Computed values

Within r2SCAN+rVV10, cubic tungsten(VI) chloride (WCl6) (Im-3m, no. 229) is found to have a calculated direct band gap of 2.281 eV. Within PBE, tetragonal Mo2NiB (I-4, no. 82) is found to have a lattice constant a of 9.133 Å and a c lattice constant of 4.556 Å. Within PET-OMAD-S (machine-learned potential), orthorhombic titanium monosilicide (TiSi) (Cmmm, no. 65) is found to have an arithmetic mean of the Voigt and Reuss shear moduli of 50.12 GPa, an E_Hill of 133.7 GPa, a Poisson's ratio νH in the Hill approximation of 0.334, an aggregate compressional wave velocity VP of 6.700 km s⁻¹, a shear sound speed (polycrystalline) of 3.346 km s⁻¹ and a Debye temperature from elastic wave velocities of 462.8 K. Measurements on TiSi (Pnma) find a Young's modulus of 264 GPa (polycrystal, nanoindentation at 50 mN). rock-salt CsCl (Fm-3m) was studied in PBEsol, where its ε(0) equals 6.0. Measurements on CsCl (phase not stated) find a static permittivity of 7.2 (single crystal, low frequency). Within PBEsol, tetragonal B3P2As (I-4m2, no. 119) (+1% [100] uniaxial strain, lateral dimensions fixed) is found to have a lowest zone-center optical phonon frequency (negative if imaginary) of 208.6 1/cm. Within PET-OMat-S (machine-learned potential), delafossite copper scandium oxide (R-3m, no. 166) is found to have an atomic volume of 13.1 Å^3/atom. When it is measured, the volume is 12.75 Å³/atom (diffraction). hexagonal Mg2Ni3O8 (P63mc, no. 186) was studied in HSE06, where its calculated direct band gap equals 2.200 eV. trigonal Si2CGe (P3m1, no. 156) ((0001) in-plane biaxial strain of -3%) was studied in PBE, where its average DOS within approximately ±0.4 eV of the Fermi level equals 0.271 states/eV per atom and its average in-plane stress (tensile positive) equals -4.748 GPa.